First-principles data

DFT-r2SCAN run on InHgPd₃Mg (P4mm) finished: mismatch between the occupied parts of the Pd d band and the copper d band = 0.07 eV
DFT-HSE06 run on OsBiBa₂O₆ (R3̄) finished: calculated energy gap = 2.30 eV
DFT-r2SCAN run on Ru₇Ti₂Sc₂As₆ (Fmmm) finished: E_form = -0.72 eV/atom
DFT-HSE06 run on Ba₂AgP₂O₈ (C2/m) finished: magnetization M = 0.00 μB/atom
DFT-r2SCAN run on Ga₂CaGe₂ (P3̄m1) finished: volume = 21.6 Å³/atom
DFT-r2SCAN run on delafossite YCuO2 (R-3m) finished: E_form = -2.59 eV/atom
r2SCAN+U run on Fe₅O₄F₄ (R3m) finished: magnetization M = 0.92 μB/atom
r2SCAN+rVV10 run on PdYBr₆ (P1̄) finished: magnetization M = 0.00 μB/atom
r2SCAN+rVV10 run on spinel Cu₂GeO₄ finished: maximum local moment m_max = 0.67 μB, volume magnetization μ0M = 0.00 T, energy by which FM order is favored over the best competing order = -21 meV per magnetic atom [experimental value: ordered moment = 0.89 μB (for Cu, 2 K, neutron powder diffraction)]
DFT-PBE run on Lu₃O₄Br (Cmcm) finished: crystal density = 8.35 g cm⁻³, formation energy with respect to competing phases = 6 meV per atom, atomisation energy per atom = 6.56 eV/atom
r2SCAN+U run on Co₂Cs₅O₇ (P1̄) finished: maximum local moment m_max = 2.85 μB, volume magnetization μ0M = 0.00 T, energy by which FM order is favored over the best competing order = -261 meV per magnetic atom
r2SCAN+U run on FeMnNaF₇ (C2/c) finished: maximum local moment m_max = 4.07 μB, volume magnetization μ0M = 0.08 T, energy by which FM order is favored over the best competing order = -51 meV per magnetic atom
r2SCAN+rVV10 run on Ca₄SbPO (I4mm) finished: crystal density = 3.31 g cm⁻³, formation energy with respect to competing phases = 7 meV per atom, atomisation energy per atom = 4.48 eV/atom
DFT-r2SCAN run on CaI2O8 (P-1) finished: magnetization M = 0.00 μB/atom
DFT-r2SCAN run on Mo₃W₃Lu₄O₂₄ (C2) finished: crystal density = 7.25 g cm⁻³, formation energy with respect to competing phases = 4 meV per atom, atomisation energy per atom = 6.48 eV/atom
DFT-r2SCAN run on YbSn (P4/mmm) finished: crystal density = 9.18 g cm⁻³, formation energy with respect to competing phases = 13 meV per atom, atomisation energy per atom = 3.37 eV/atom, DOS(EF) = 0.61 per eV per atom
r2SCAN+U run on Li₂CoO₄ (P3̄m1) finished: crystal density = 3.94 g cm⁻³, formation energy with respect to competing phases = 20 meV per atom, DOS(EF) = 0.10 per eV per atom
DFT-r2SCAN run on CdAu₇ (P6̄m2) finished: incompressibility = 142 GPa
DD-r2SCANH run on ArCaCl₂ (R3̄m) finished: smallest vertical gap relative to the band gap Eg, both from DD-r2SCANH = 0.05 eV
DFT-HSE06 run on ThBa₂Se₆ (I4₁/amd) finished: calculated energy gap = 1.01 eV
r2SCAN+D4 run on antimony trichloride difluoride (I4̄) finished: volume = 24.4 Å³/atom [experimental value: volume = 25.94 Å³/atom (diffraction)]
DFT-r2SCAN run on Rh₉Sr₂B₆ (P6/mmm) finished: magnetization M = 0.00 μB/atom
r2SCANh run on BaHfB₂O₆ (R3̄m) finished: calculated energy gap = 5.84 eV
HSEsol run on RbHgP (P63/mmc) finished: calculated energy gap = 0.00 eV
DFT-r2SCAN run on Cu₄Cs₂ClF₁₁ (C2) finished: calculated energy gap = 0.06 eV
DFT-PBE run on AlNbTi₂ (Fm3̄m) finished: E_form = -0.22 eV/atom
DFT-r2SCAN run on TaRa₂TlO₆ (Fm3̄m) finished: magnetization M = 0.00 μB/atom
r2SCAN+U fit to orders run on Na2Cr3Si2O8 (I4), transition: Curie finished: Curie-Weiss temperature from energy mapping = -930 K
r2SCAN+rVV10 run on TlCsO₂ (P6₃/mmc) finished: crystal density = 8.54 g cm⁻³, formation energy with respect to competing phases = -17 meV per atom, atomisation energy per atom = 3.35 eV/atom
r2SCAN+U+rVV10 run on Na4MnCl5 (Cmcm) finished: maximum local moment m_max = 4.67 μB, volume magnetization μ0M = 0.00 T, energy by which FM order is favored over the best competing order = -207.7 meV per magnetic atom
DFT-r2SCAN run on ZnPdHf (P6̄2m) finished: E_form = -0.57 eV/atom
HSEsol run on Cs2TlAcI6 (Fm-3m) finished: magnetization M = 0.00 μB/atom